{"compound": "CdPtH6", "space_group": "R-3, No. 148", "system": "under an applied pressure of 6 GPa", "method": "GW (G₀W₀@PBEsol)", "theoretical band gap [eV]": 2.33}
{"compound": "Mg2CdZn5O8", "space_group": "Cm, No. 8", "method": "GGA-PBEsol", "ΔHf [eV per atom]": -1.72}
{"compound": "K2Te3", "space_group": "Pnma, No. 62", "method": "HSE06@PBE", "theoretical minimum direct band gap [eV]": 1.512}
{"compound": "CrNi2P2O8", "space_group": "P21/c", "method": "PBE+U", "magnetic moment [μB per atom]": 0.00}
{"compound": "Mo2S3Te", "space_group": "Imm2", "system": "+0.75% biaxial strain in the (010) plane", "method": "MACE-MPA-0+D3(BJ) (machine-learned potential)", "atomic volume [Å3/atom]": 19.7}
{"compound": "Mo4Ag", "space_group": "Fmmm, No. 69", "system": "-1.5% uniaxial strain parallel to [010]", "method": "GGA-PBE", "distance from Mo to its farthest first-shell neighbor [Å]": 3.260, "strain averaged over the two transverse directions [%]": 0.470}
{"compound": "A-type Lu2O3", "space_group": "P-3m1", "observed": "Lu2O3 (I213): volume = 13.94 Å³/atom (diffraction)", "method": "r²SCAN", "atomic volume [Å3/atom]": 12.7}
{"compound": "HfZrTi2S8", "space_group": "P3m1, No. 156", "method": "optB88-vdW", "theoretical band gap [eV]": 0.27}
{"compound": "Mg2SnPBr3", "space_group": "P4/mmm, No. 123", "method": "GGA-PBEsol", "atomic volume [Å3/atom]": 25.1}
{"compound": "rutile SnO2", "space_group": "P42/mnm, No. 136", "system": "-2% (110) biaxial strain", "method": "SevenNet-0 (machine-learned potential)", "total energy per atom referenced to zero strain [meV per atom]": 14.80, "average in-plane stress (σxx + σyy)/2 (tensile > 0) [GPa]": -9.864}
{"compound": "PbCdS2", "space_group": "P4/mmm, No. 123", "system": "under an applied pressure of 6 GPa", "method": "GGA-PBEsol", "atomic volume [Å3/atom]": 21.1}
{"compound": "Al2O3", "space_group": "R3m, No. 160", "observed": "Al2O3 (R-3c): volume = 8.50 Å³/atom (diffraction)", "method": "MACE-MPA-0 (machine-learned potential)", "atomic volume [Å3/atom]": 9.3}
{"compound": "AlBiFe2O6", "space_group": "R3, No. 146", "method": "r²SCAN", "magnetic moment [μB per atom]": 0.00}
{"compound": "cubic Ag2O", "space_group": "Pn-3m, No. 224", "method": "DFT-LDA", "elastic modulus C11 [GPa]": 104.0, "elastic modulus C12 [GPa]": 103.4, "elastic modulus C44 [GPa]": -3.82}
{"compound": "Pd2Ni2GeSi3", "space_group": "Pm, No. 6", "method": "MACE-MPA-0 (machine-learned potential)", "G_Hill [GPa]": 63.83, "modulus of elasticity (Hill average) [GPa]": 167.6, "Poisson's ratio (Hill)": 0.312, "vL (polycrystal) [km/s]": 5.640, "shear sound speed (polycrystalline) [km/s]": 2.946, "Debye temperature ΘD from the average sound velocity [K]": 409.6}
{"compound": "Pt8In2Te", "space_group": "P4/mmm, No. 123", "method": "MACE-MPA-0 (machine-learned potential)", "remark": "without LO-TO splitting", "highest phonon wavenumber at q = 0 (without LO–TO splitting) [cm-1]": 163}
{"compound": "Cr3WSb4", "space_group": "P2/m, No. 10", "method": "GGA-PBEsol", "lattice parameter a [Å]": 5.656, "lattice constant b [Å]": 3.947, "c-axis lattice parameter [Å]": 7.052, "calculated density [g/cm3]": 8.722, "average nearest-neighbour interatomic distance [Å]": 2.688, "conventional unit cell angle β [degrees]": 90.08}
{"compound": "ordered Hf0.5Zr0.5C", "space_group": "Cm, No. 8", "method": "GGA-PBEsol", "theoretical band gap [eV]": 0.00}
{"compound": "K3Ta2NbO9", "space_group": "P4/mmm, No. 123", "system": "shear strain of +6.75% between the [100] and [001] directions", "method": "GGA-PBEsol", "lowest optical-branch frequency at the BZ center (negative for an imaginary mode) [cm-1]": -176.8}
{"compound": "Fe2P-type BaCl2", "method": "PET-OMat-S+D3(BJ) (machine-learned potential)", "G_Hill [GPa]": 15.06, "modulus of elasticity (Hill average) [GPa]": 39.63, "elastic modulus C11 [GPa]": 56.89, "elastic modulus C12 [GPa]": 29.75, "elastic modulus C13 [GPa]": 24.75, "elastic modulus C33 [GPa]": 51.00}
{"compound": "L21 Ni2MnIn", "system": "-2.4% (001) biaxial strain, out-of-plane dimension fixed", "observed": "unstrained Ni2MnIn (Fm-3m): saturation moment per atom = 1.1 μB (powder, ground-state spontaneous magnetisation)", "method": "GGA-PBE", "magnetic moment [μB per atom]": 1.04}
{"compound": "TiCo6Ge3Si3", "space_group": "P-6m2", "system": "at 6 GPa", "method": "SevenNet-0 (machine-learned potential)", "atomic volume [Å3/atom]": 12.1}
{"compound": "Bi2RuScO6", "space_group": "P4/mmm", "system": "at 8 GPa", "method": "GGA-PBE", "magnetic moment [μB per atom]": 0.11}
{"compound": "CsGeI2Br", "space_group": "Pmmm, No. 47", "method": "GGA-PBE", "distance from I to its farthest first-shell neighbor [Å]": 3.071}